Sn2SSe (P4/mmm), -1.6% uniaxial strain along [100] by DFT-PBEsol -> lowest optical phonon at the zone centre (negative if imaginary) -60.31 cm⁻¹
AlGaCu<sub>2</sub>O<sub>4</sub> (P-3m1, No. 164) by DFT (LDA) -> lowest optical phonon at the zone centre (negative if imaginary) 67.18 cm⁻¹
LiAlPI (P63mc) by PET-MAD-S 1.6 (machine-learned potential) -> lowest optical phonon at the zone centre (negative if imaginary) 20.25 cm⁻¹
lithium-intercalated graphite (LiC<sub>6</sub>), (0001)-plane biaxial strain: +3% by PET-OMAD-S (machine-learned potential) -> lowest optical phonon at the zone centre (negative if imaginary) 275.4 cm⁻¹
IrRuGeSi (P4mm, No. 99) by SevenNet-l3i5 (machine-learned potential) -> lowest optical phonon at the zone centre (negative if imaginary) -39.15 cm⁻¹
WZrSe<sub>4</sub> (P2/m, No. 10) by GFN1-xTB (tight binding) (remark: doubtful: it relaxed to a cell whose proportions differ from the given one's by over 8%) -> lowest optical phonon at the zone centre (negative if imaginary) -58.51 cm⁻¹
In<sub>2</sub>Ga<sub>2</sub>AsBi<sub>3</sub> (R3m, No. 160) by PBE+D3(BJ) -> lowest optical phonon at the zone centre (negative if imaginary) 25.04 cm⁻¹
perovskite TaKO<sub>3</sub>, (001)-plane biaxial strain: +1.6% by DFT-PBEsol -> lowest optical phonon at the zone centre (negative if imaginary) -147.7 cm⁻¹, mean electronic relative permittivity 5.616, long-wavelength refractive index (mean over directions) 2.370, birefringence (extraordinary less ordinary index) -0.017; vs expt.: unstrained TaKO3 (Pm-3m): electronic permittivity = 4.3 (single crystal, infrared reflectivity); unstrained TaKO3 (cubic perovskite, Pm-3m): refractive index = 2.24 (single crystal, paraelectric phase)